Simulation summary

With GGA-PBEsol, we obtain for trigonal Ag2LiH6 [P321, No. 150] ((10-10) in-plane biaxial strain of +3%) a theoretical band gap of 0.00 eV. Calculations on tetragonal Sn2CaSrO6 [P4/mmm, No. 123] with rigid-ion Morse (force field) yield a shear modulus (Hill average) of 92.54 GPa, a Young's modulus (Hill average) of 232.0 GPa, an elastic constant C11 of 299.9 GPa, an elastic constant C12 of 86.69 GPa, an elastic constant C13 of 84.96 GPa and an elastic constant C33 of 300.6 GPa. With GGA-PBE, we obtain for orthorhombic ZrO2 [Pbcn, No. 60] a static dielectric constant of 29.2. In the lab, ZrO2 (phase not stated) shows a static permittivity of 25 (gate dielectric). With MACE-MPA-0 (machine-learned potential), we obtain for ScNbN2I2 [P-6m2] (remark: doubtful: it relaxed to a cell whose proportions differ from the given one's by over 8%) a volume of 20.8 Å³ per atom. With r²SCAN, we obtain for tetragonal TiNbHf2O8 [I-42m, No. 121] a largest spin moment on one atom of 0.786 μB. Calculations on hexagonal Co4NbTa [P-6m2, No. 187] (in the ferromagnetic phase) with r²SCAN yield a density of states within about 0.4 eV of the Fermi level of 1.302 states/eV per atom, a spin polarisation near the Fermi level of -12.49 % and a largest spin moment on one atom of 1.463 μB. With GGA-PBE, we obtain for monoclinic Hf2Li6O7 [C2/c, No. 15] ((001) in-plane biaxial strain of -3%) a mean electron effective mass of 0.80 electron masses. With EAM (force field), we obtain for CoCu2 [P-3m1] (at 4 GPa) a volume of 11.3 Å³ per atom. Calculations on InAlN2 [R3m] with TPSS yield a volume of 13.1 Å³ per atom. Calculations on monoclinic TiCrCN [Cm, No. 8] (pressure: 4.5 GPa) with GGA-PBE yield a net magnetic moment of 0.00 μB per atom. With GGA-PBE, we obtain for KRb3Ni2O4 [Amm2] (-2.4% biaxial strain in the (001) plane) a largest spin moment on one atom of 1.182 μB, an energy relative to the unstrained cell of 3.631 meV/atom and a mean in-plane stress, positive in tension of -1.095 GPa. Calculations on cubic Au [Im-3m, No. 229] with revPBE yield a volume of 18.7 Å³ per atom. Experiment gives Au (Fm-3m) a volume of 16.88 Å³/atom (293 K, diffraction). With AM05, we obtain for monoclinic CrLiSi2O6 [C2/c, No. 15] (antiferromagnetic order between adjacent (001) planes) a theoretical smallest direct gap of 1.892 eV. Calculations on rhombohedral GaCuTe2 [R3m, No. 160] with optB88-vdW yield a density of states within about 0.2 eV of the Fermi level of 0.564 states/eV per atom and a mean Fermi velocity of 6.031 10⁵ m/s. Calculations on ZrTaMn [Imma] (-2% biaxial strain in the (010) plane) with GGA-PBE yield a longest distance from Mn to its first shell of neighbours of 3.251 Å and a strain normal to the (010) plane of 1.929 %. Calculations on rhombohedral ZnMgO2 [R-3m, No. 166] with GGA-PBE yield a shear modulus (Hill average) of 76.50 GPa, a Young's modulus (Hill average) of 197.7 GPa and an energy relative to the I-42d structure of 28.72 meV/atom. Calculations on trigonal PdHfTe4 [P-3m1, No. 164] with rev-vdW-DF2 yield a resistivity times mean free path, ρλ (along c) of 59.84 10⁻¹⁶ Ω m². With DFT-LDA, we obtain for Sr2HfGeO6 [Fm-3m] a theoretical band gap of 4.52 eV. With MACE-MPA-0 (machine-learned potential), we obtain for FeB-type TiSi [Pnma, No. 62] (uniaxial strain ε = +2% along [001]) a volume of 14.9 Å³ per atom. Calculations on trigonal Ga4TeSeS2 [P3m1, No. 156] with PBE+D3(BJ) yield a volume of 24.4 Å³ per atom. Calculations on orthorhombic ZnMg7Ca4 [Amm2, No. 38] ((001) in-plane biaxial strain of +1%) with DFT-LDA yield a density of states within about 0.4 eV of the Fermi level of 0.657 states/eV per atom and a mean in-plane stress, positive in tension of 0.753 GPa. Calculations on ErAl2 [Fd-3m] with MACE-MPA-0 (machine-learned potential) yield a bulk modulus of 78 GPa. Calculations on tetragonal AlIn2NAs2 [I-4m2, No. 119] with PET-MAD-S 1.6 (machine-learned potential) (remark: without LO-TO splitting) yield a highest zone-center phonon frequency of 439 cm⁻¹. With PET-OMAD-S+D3(BJ) (machine-learned potential), we obtain for monoclinic Sn2S3Se [P2/m, No. 10] an energy relative to the P21/m order of 0.393 meV/atom. With revPBE, we obtain for tetragonal ZrHfO4 [P-4m2, No. 115] ((001) in-plane biaxial strain of +4.5%) a volume of 12.6 Å³ per atom. With PBE0@PBE, we obtain for monoclinic Zr2HfO6 [C2, No. 5] (+2.4% strain along [100], no Poisson relaxation) (remark: doubtful: the pseudopotential, basis or grid may have caused an error) a theoretical smallest direct gap of 6.929 eV. Calculations on monoclinic Nb3Hf3C2N4 [C2/m, No. 12] (C2/m atomic arrangement with 50% mixed pairs) with PET-OMat-S (machine-learned potential) yield a volume of 11.6 Å³ per atom. Calculations on monoclinic Sn2GeSiO8 [C2/m, No. 12] with r²SCAN yield a hole mass (harmonic mean over directions) of 1.445 m_e and an energy relative to the P2/m order of -13.30 meV/atom. Calculations on trigonal NbSiC2 [P3m1, No. 156] with GGA-PBE yield a formation energy of 0.04 eV per atom. With GGA-PBEsol, we obtain for Pt4GeSi3 [Pm] a formation energy of -0.66 eV per atom. Calculations on tetragonal CdBi2O4 [I4/mmm, No. 139] (pressure: 4 GPa) with GGA-PBEsol yield a lattice constant a of 4.154 Å, a lattice constant c of 11.67 Å, a density of 9.806 g/cm³, a mean distance to the nearest neighbour of 2.252 Å and a mean distance from the Bi site to its 4 nearest neighbours of 2.384 Å. With LDA (VWN), we obtain for monoclinic NbTiGe2Si2 [C2, No. 5] (uniaxial strain ε = +1% along [100]) a density of states within about 0.2 eV of the Fermi level of 0.283 states/eV per atom.